First-principles data

crystal  space group  case  measured  functional  calculated band gap E$_g$ [eV]
4H-SnS2  P63mc  sheet, 5 layers  bulk SnS2 (4-layer polytype, P63mc): band gap = 2.22 eV (optical absorption)  rSCAN  1.5